Simulation summary

DFT-PBE run on trigonal HfSiC2 (P3m1, No. 156), +0.75% shear deformation between [1-100] and [0001] finished: mean NN distance = 1.991 Å, shortest bond length from Hf to its first coordination sphere = 2.097 Å, maximum first-shell bond length around hafnium = 2.233 Å
DFT-PBEsol run on KNaCl2 (P-3m1) finished: calculated minimum direct band gap = 4.755 eV
modified Tersoff (force field) run on Si-III finished: bulk modulus = 97 GPa [experimental value: bulk modulus 117 GPa (Si-III (bc8), pressure derivative fixed at 5, compression)]
MACE-MPA-0 (machine-learned potential) run on monoclinic GeHf5N8 (Pm, No. 6) finished: G_VRH = 42.76 GPa, isotropic Young's modulus in the Voigt–Reuss–Hill (VRH) scheme = 111.8 GPa, ν_VRH = 0.308, speed of sound (longitudinal, polycrystalline) = 4.291 km s⁻¹, shear sound speed (polycrystalline) = 2.261 km s⁻¹, θ_D from elastic constants = 303.4 K
PBE+D3(BJ) run on trigonal WNbSSe3 (P3m1, No. 156), (0001) biaxial strain, ε = +1% finished: near-Fermi-level density of states (DOS, window half-width ≈ 0.2 eV) = 0.496 states/eV per atom, energy difference ΔE with respect to the unstrained lattice = 2.501 meV per atom, average in-plane stress (tensile positive) = 2.172 GPa
MACE-MPA-0 (machine-learned potential) run on orthorhombic MgGeO2 (Cmc21, No. 36) (remark: doubtful: it relaxed to a cell whose proportions differ from the given one's by over 8%) finished: volume = 13.1 A^3/atom
PET-MAD-S 1.6 (machine-learned potential) run on rhombohedral PtRh (R-3m, No. 166), (0001) biaxial strain, ε = +0.8% finished: volume = 14.7 A^3/atom
DFT-PBE run on fergusonite TaYO4 (C2/c, No. 15) (remark: doubtful: it includes the strain energy of another functional's geometry) finished: enthalpy of formation = -3.33 eV atom⁻¹ [experimental value: formation enthalpy -2067 kJ/mol (powder, 298 K, oxide melt solution calorimetry)]
MACE-MPA-0+D3(BJ) (machine-learned potential) run on monoclinic TiZrPb2O6 (Cm, No. 8) finished: lowest zone-center optical phonon frequency (negative if imaginary) = 26.40 cm⁻¹
DFT-PBE run on trigonal ZrTaN2 (P3m1, No. 156) finished: lattice constant a = 3.322 Å, length of lattice vector c = 5.968 Å, mass density = 8.741 g/cm3, mean NN distance = 2.041 Å, shortest bond length from Ta to its first coordination sphere = 1.981 Å, maximum first-shell bond length around tantalum = 2.093 Å
DFT (LDA) run on rhombohedral HgMgS2 (R3m, No. 160) finished: volume = 23.3 A^3/atom
DFT (LDA) run on Al5GaN6 (P4/mmm) finished: calculated E_gap = 2.76 eV
BLYP run on rhombohedral Ga3Sc3YN7 (R3m, No. 160), in the unit cell of YSc3In3N7 finished: hole conductivity effective mass (directional harmonic mean) = 0.633 m_e
DFT-PBEsol run on monoclinic GeSiN2O (Cc, No. 9), (010) biaxial strain, ε = +3% finished: lattice constant a = 9.423 Å, lattice parameter b = 5.576 Å, length of lattice vector c = 5.141 Å, mass density = 3.560 g/cm3, mean NN distance = 1.712 Å, shortest bond length from Si to its first coordination sphere = 1.641 Å
vdW-DF-C09 run on wurtzite CdSe (P63mc, No. 186), (0001) biaxial strain, ε = +1.5% (remark: without LO-TO splitting) finished: highest-frequency Γ mode without LO–TO splitting = 193 cm⁻¹
PET-MAD-S 1.6 (machine-learned potential) run on cubic perovskite SnCsF3 finished: enthalpy of formation = -2.62 eV atom⁻¹
HSE06@PBE run on cubic Zr3HfSe8 (P-43m, No. 215), at a pressure of 2 GPa finished: calculated minimum direct band gap = 1.502 eV
DFT-PBE run on orthorhombic NiMnCoRu (Pmmm, No. 47) (remark: doubtful) finished: near-Fermi-level density of states (DOS, window half-width ≈ 0.2 eV) = 1.346 states/eV per atom
revPBE run on trigonal TiVCSn (P3m1, No. 156) (remark: doubtful: it includes the strain energy of another functional's geometry) finished: enthalpy of formation = 0.10 eV atom⁻¹
LAK run on CsMgF3 (Pm-3m) finished: enthalpy of formation = -3.55 eV atom⁻¹
DFT-PBE run on ζ-Nb4C3 (remark: doubtful: it includes the strain energy of another functional's geometry) finished: enthalpy of formation = -0.62 eV atom⁻¹
DFT-PBE run on Ga5PAs4 (I-4m2) finished: volume = 23.1 A^3/atom
DFT-PBE run on tetragonal Nb2VGeSi5 (I4mm, No. 107) finished: near-Fermi-level density of states (DOS, window half-width ≈ 0.2 eV) = 0.351 states/eV per atom
DFT-PBE run on hexagonal Zn3Ni4La2Ge3 (P6/mmm, No. 191), (0001) biaxial strain, ε = +2.4% finished: near-Fermi-level density of states (DOS, window half-width ≈ 0.4 eV) = 0.585 states/eV per atom
HSE06@PBE run on trigonal Ga2In6Se5S3 (P3m1, No. 156), uniaxial strain ε = +3% along [1-100] finished: calculated E_gap = 0.85 eV
PET-OMat-S (machine-learned potential) run on monoclinic HgPb4S4Se (Cm, No. 8) finished: lowest zone-center optical phonon frequency (negative if imaginary) = 28.45 cm⁻¹
PBE0 run on CaPbTi2O6 (P4/mmm) finished: calculated minimum direct band gap = 3.480 eV
DFT-PBEsol run on Ba4Ti3O10 (Cmce), +2.4% uniaxial strain along [010] finished: maximum first-shell bond length around barium = 2.974 Å, ⟨ε_⊥⟩ = -0.418 %
SCAN run on hexagonal AgBSi (P63/mmc, No. 194) (remark: doubtful: it includes the strain energy of another functional's geometry) finished: enthalpy of formation = 0.40 eV atom⁻¹
DFT-PBEsol run on monoclinic GaSc4YN6 (Cm, No. 8), (100) biaxial strain, ε = -0.5% finished: hole conductivity effective mass (directional harmonic mean) = 0.453 m_e, energy difference ΔE with respect to the unstrained lattice = 0.867 meV per atom, average in-plane stress (tensile positive) = -2.215 GPa
HSEsol+SOC run on trigonal AlGaSb2 (P3m1, No. 156) finished: calculated minimum direct band gap = 0.585 eV
MACE-MPA-0 (machine-learned potential) run on monoclinic In2Au2SSe3 (C2, No. 5) (remark: doubtful: it relaxed to a cell whose proportions differ from the given one's by over 8%) finished: enthalpy of formation = -0.34 eV atom⁻¹